Computed values

We ran PBE0 on S substituting for Se in MgSc2Se4 (I41/amd) (1 in 16) and found that its calculated widest gap in the density of states around EF is 2.760 eV and its calculated occupied-unoccupied gap is 2.760 eV. Measurements on MgSc2Se4 (Fd-3m) find an optical gap of 2.3 eV (a weak edge, below a stronger one near 2.8 eV, at 295 K, from a Tauc plot of absorption, on a powder).
When the neutral point defect Sb_{Te} (site 1 of 4) in a sheet of BiSb3Se2Te4 (20-atom cell) is calculated with PBE+D3(BJ), the calculated widest gap in the density of states around EF is 0.580 eV and the calculated occupied-unoccupied gap is 0.000 eV.
We ran HSEsol on the neutral point defect Cd_{Mg} in rhombohedral ordered Mg0.5Cd0.5SnO3 (R3) (40-atom cell) and found that its calculated widest gap in the density of states around EF is 3.236 eV and its calculated occupied-unoccupied gap is 3.236 eV.
When rhombohedral chromium(III) fluoride (R-3c) is calculated with PBE0, the calculated widest gap in the density of states around EF is 5.353 eV, the calculated occupied-unoccupied gap is 5.353 eV and the maximum spin magnetic moment on a single atom is 2.884 μB. In the lab, it shows an ordered moment of 3 μB (for Cr, 4.2 K).
When hexagonal ordered Ge1.5Si1.5N4 (P-6) is calculated with GGA-PBE, the calculated widest gap in the density of states around EF is 2.904 eV and the calculated occupied-unoccupied gap is 2.904 eV.
When cubic Hf3N4 (I-43d) is calculated with GGA-PBEsol, the calculated widest gap in the density of states around EF is 0.942 eV and the calculated occupied-unoccupied gap is 0.942 eV. Experiment gives it a band gap of 1.8 eV (at an unstated temperature, by x-ray absorption and emission).
We ran GGA-PBEsol on the point defect Si_{B} (site 4 of 4) in monoclinic B6P5N (Cm) (1 in 24) and found that its calculated widest gap in the density of states around EF is 0.962 eV and its calculated occupied-unoccupied gap is 0.000 eV.
When the point defect Se_{Cl} (next to 6 K) in trigonal K2NaCl3 (P-3m1) (under +1.5% of biaxial strain in the (0001) plane ({111} on the underlying cubic axes), 16.7% Se) is calculated with PBE0, the calculated widest gap in the density of states around EF is 2.787 eV, the calculated occupied-unoccupied gap is 0.000 eV, the cell spin magnetic moment is 1 μB and the maximum spin magnetic moment on a single atom is 0.614 μB.
When the neutral point defect H_{i} in orthorhombic HfSnGe2O8 (Cmm2) (24-atom cell) is calculated with GGA-PBEsol, the calculated widest gap in the density of states around EF is 1.964 eV and the calculated occupied-unoccupied gap is 0.000 eV.
When the neutral point defect O_{i} in 4H-silicon carbide (P63mc) (under -0.75% of biaxial strain in the (0001) plane, 32-atom cell) is calculated with GGA-PBE, the calculated widest gap in the density of states around EF is 1.619 eV and the calculated occupied-unoccupied gap is 1.619 eV. Experiment gives undoped SiC (4H, P63mc) a band gap of 3.2 eV (indirect).
When trigonal ordered MoS0.5Se1.5 (P-3m1) is calculated with HSE06@PBE, the calculated widest gap in the density of states around EF is 0.935 eV and the calculated occupied-unoccupied gap is 0.935 eV.
When zinc-blende cadmium sulphide (F-43m) is calculated with GGA-PBEsol, the calculated widest gap in the density of states around EF is 1.002 eV and the calculated occupied-unoccupied gap is 1.002 eV. In experiments on it, the band gap is 2.5 eV (cubic, direct).
When rhombohedral zinc silicon nitride (R-3m) is calculated with GGA-PBEsol, the calculated widest gap in the density of states around EF is 2.232 eV and the calculated occupied-unoccupied gap is 2.232 eV.
We ran PBE+D3 on the neutral point defect Te_{i} in trigonal LaGaTe3 (P3m1) (35-atom cell) and found that its calculated widest gap in the density of states around EF is 0.359 eV and its calculated occupied-unoccupied gap is 0.359 eV.
When the neutral point defect V_{Hf} in tetragonal ordered Hf0.5Zr0.5O2 (P-4m2) (24-atom cell) is calculated with PBE0@PBE, the calculated widest gap in the density of states around EF is 3.189 eV, the calculated occupied-unoccupied gap is 2.302 eV, the cell spin magnetic moment is 4 μB and the maximum spin magnetic moment on a single atom is 0.418 μB.
When orthorhombic ordered W0.25Mo0.75Se2 (Pmm2) is calculated with PBE0, the calculated widest gap in the density of states around EF is 1.979 eV and the calculated occupied-unoccupied gap is 1.979 eV.
We ran r²SCAN0 on Al2NP (R3m) and found that its calculated widest gap in the density of states around EF is 1.239 eV and its calculated occupied-unoccupied gap is 1.239 eV.
When the neutral point defect H_{i} in w-boron nitride (36-atom cell) is calculated with HSE06, the calculated widest gap in the density of states around EF is 3.088 eV, the calculated occupied-unoccupied gap is 2.634 eV, the cell spin magnetic moment is 1 μB and the maximum spin magnetic moment on a single atom is 0.359 μB. Experimentally, undoped BN (h-BN, P63/mmc) has a band gap of 6.1 eV.
We ran r²SCAN on Ir substituting for Fe in marcasite-type FeSe2 (Pnnm) (1 in 8) (remark: doubtful: the moment doesn't fit the electron count, so bands are partly filled on this k-mesh) and found that its calculated widest gap in the density of states around EF is 0.564 eV and its calculated occupied-unoccupied gap is 0.000 eV. When undoped FeSe2 (Pnnm) is measured, the band gap is 0.9 eV.
We ran rev-vdW-DF2 on Br substituting for Te (site 5 of 7) in GeBiSb3Te7 (P3m1) (14.3% Br) and found that its calculated widest gap in the density of states around EF is 0.217 eV and its calculated occupied-unoccupied gap is 0.000 eV.
We ran LAK on the neutral point defect H_{i} in rhombohedral Y2TeO6 (R-3) (36-atom cell) and found that its calculated widest gap in the density of states around EF is 2.111 eV and its calculated occupied-unoccupied gap is 0.922 eV.
We ran GGA-PBE on the point defect Ru_{Nb} in rhombohedral perovskite potassium niobate (1 in 7) (remark: doubtful) and found that its calculated widest gap in the density of states around EF is 1.052 eV.
When the neutral point defect V_{S} in a sheet of lead(II) sulfide (36-atom cell) is calculated with LDA, the calculated widest gap in the density of states around EF is 0.630 eV and the calculated occupied-unoccupied gap is 0.630 eV.
We ran HSE06@PBE on orthorhombic ordered Hf0.75Zr0.25O2 (Pmm2) and found that its calculated widest gap in the density of states around EF is 6.366 eV and its calculated occupied-unoccupied gap is 6.366 eV.
We ran HSE06@PBE on orthorhombic ordered Sn0.75Ge0.25O2 (Immm) and found that its calculated widest gap in the density of states around EF is 2.714 eV and its calculated occupied-unoccupied gap is 2.714 eV.
We ran LAK on trigonal Ge7Si5 (P3m1) and found that its calculated widest gap in the density of states around EF is 0.702 eV and its calculated occupied-unoccupied gap is 0.702 eV.
We ran GGA-PBEsol on a 2D sheet of Bi4Sb2Te9 and found that its calculated widest gap in the density of states around EF is 0.742 eV and its calculated occupied-unoccupied gap is 0.742 eV.
We ran GGA-PBE on hexagonal BaTiO3 (P63/mmc) and found that its calculated widest gap in the density of states around EF is 1.761 eV and its calculated occupied-unoccupied gap is 1.761 eV. Experimentally, BaTiO3 (phase not stated) has a band gap of 3.41 eV (polycrystal, thermal gap extrapolated to 0 K from high-temperature redox enthalpies, high-temperature equilibrium conductivity).
When a neutral Si-on-Ge antisite in SiGeO4 (Cmmm) (under -2.25% of biaxial strain in the (001) plane ({001} on the underlying tetragonal axes), 24-atom cell) is calculated with PBEsol+D3(BJ), the calculated widest gap in the density of states around EF is 3.398 eV and the calculated occupied-unoccupied gap is 3.398 eV.
When W3MoSe4Te4 (Cm) is calculated with HSE06, the calculated widest gap in the density of states around EF is 1.136 eV and the calculated occupied-unoccupied gap is 1.136 eV.
We ran LDA on 2H-tungsten disulfide and found that its calculated widest gap in the density of states around EF is 0.925 eV and its calculated occupied-unoccupied gap is 0.925 eV. In the lab, it shows a band gap of 1.35 eV (2H, single crystal, 300 K, indirect, optical absorption).
We ran LDA on a neutral Se vacancy in Zn2SSe (R3m) (28-atom cell) and found that its calculated widest gap in the density of states around EF is 2.232 eV and its calculated occupied-unoccupied gap is 2.232 eV.